First-principles data

stannite Cu2CdSiTe4 [I-42m], Cd-site Co, 1 in every 4 substituted by HSE06 -> calculated maximum gap around the Fermi energy 1.153 eV, calculated occupied-unoccupied gap 1.153 eV, total spin moment ms of the cell 3 μB, maximum spin magnetic moment on a single atom 2.608 μB
Ga3Al3PAs5 [Pmm2] by LDA -> calculated maximum gap around the Fermi energy 1.271 eV, calculated occupied-unoccupied gap 1.271 eV
MgHg4Se5 [F222], Se-site S (site 1 of 3), 1 in every 15 substituted by HSE06 -> calculated maximum gap around the Fermi energy 0.442 eV, calculated occupied-unoccupied gap 0.442 eV
normal spinel magnesium aluminium oxide by HSE06 -> calculated maximum gap around the Fermi energy 7.207 eV, calculated occupied-unoccupied gap 7.207 eV
Zn3S2Te [P63mc], Te-site Se, 1 in every 6 substituted by DD-RSH-CAM -> calculated maximum gap around the Fermi energy 1.605 eV, calculated occupied-unoccupied gap 1.605 eV
CdSiP2 (cadmium silicon diphosphide) [I-42d], Cd-site Pt, 1 in every 10 substituted by HSE06 -> calculated maximum gap around the Fermi energy 1.150 eV, calculated occupied-unoccupied gap 1.150 eV; vs measured: undoped CdSiP2 (chalcopyrite, I-42d): band gap = 2.34 eV (single crystal, 300 K, optical absorption edge)
Ge4S2SeTe [R3m] by r2SCANh -> calculated maximum gap around the Fermi energy 0.754 eV, calculated occupied-unoccupied gap 0.754 eV
MgPb3Sn2Se6 [P3m1] by PBE0 (remark: doubtful) -> calculated maximum gap around the Fermi energy 0.953 eV, calculated occupied-unoccupied gap 0.953 eV